Simulation summary

1. Fe2MnPdNi4 [Pmmm]: PET-OMat-S (machine-learned potential) (remark: not the ground state) minimum optical phonon frequency ω_min at the Γ point (imaginary modes negative) 106.3 cm^-1
2. S1 Sn1 [Pnma], -2.4% biaxial strain in (010), no Poisson relaxation: revPBE (remark: doubtful: the k-points may have missed a band edge, or a crossing of bands) theoretical bandgap energy 0.5 eV; vs observed: unstrained S1 Sn1 (alpha-S1 Sn1, orthorhombic Pnma): band gap 1.05 eV